Calculated properties

At the r²SCAN level, GeAs2S2Te2 (space group Cm) (at 4 GPa) shows a volume per atom of 24 Å³ per atom.

According to PBEsol, titanium(IV) oxide (TiO₂) (space group Pnma, #62) has a volume per atom of 17 Å³ per atom. Experimentally, TiO2 (P42/mnm) has a volume of 10.40 Å³/atom (diffraction).

According to AM05, Au2BiScO4 (space group P-3m1) (+1.5% biaxial strain in the (0001) plane) has a volume per atom of 16 Å³ per atom.

At the MACE-MPA-0+D3(BJ) (machine-learned potential) level, pyrite-type CdS2 (space group Pa-3) shows a volume per atom of 21 Å³ per atom.

At the PBEsol level, body-centered cubic elemental magnesium shows a volume per atom of 23 Å³ per atom. When Mg (P63/mmc) is measured, the volume is 23.79 Å³/atom (diffraction).

At the GFN1-xTB (tight binding) level, 14H-carborundum (+1.5% biaxial strain in the (10-10) plane) shows a volume per atom of 12 Å³ per atom. When unstrained SiC (P3m1) is measured, the volume is 10.35 Å³/atom (diffraction).

According to LDA, HFeS2 (space group Cmcm) (remark: doubtful) has a volume per atom of 13 Å³ per atom.

According to PBE, PdAg₂ (space group Immm, #71) (at 6 GPa) has a volume per atom of 16 Å³ per atom.

According to SevenNet-0 (machine-learned potential), Si₃CGe₂ (space group P3m1, #156) (at 8 GPa) (remark: doubtful: it relaxed to a cell whose proportions differ from the given one's by over 8%) has a volume per atom of 16 Å³ per atom.

According to PBEsol, Sr₂Hf₂SiCl₅ (space group Immm, #71) (+0.5% biaxial strain in the (010) plane) has a volume per atom of 24 Å³ per atom.

At the BLYP level, InAlSb₂ (space group P-4m2, #115) shows a volume per atom of 35 Å³ per atom.

At the PET-MAD-S 1.6 (machine-learned potential) level, Sr2Cu3InO7 (space group Pmmm) (-1% uniaxial strain along [001]) shows a volume per atom of 12 Å³ per atom.